LiTiO(PO4) (Pnma): calculated and measured properties

### Volume
| source | value | notes |
|---|---|---|
| r²SCAN+U | 10.67 Å³/atom | calculated |
| DFT (r2SCAN) | 10.66 Å³/atom | calculated |
| DFT-LDA | 10.27 Å³/atom | calculated |
| r²SCAN+rVV10 | 10.54 Å³/atom | calculated |
| CHGNet 0.3.0 (machine-learned potential) | 11.04 Å³/atom | calculated |
| expt. | 10.67 Å³/atom | diffraction |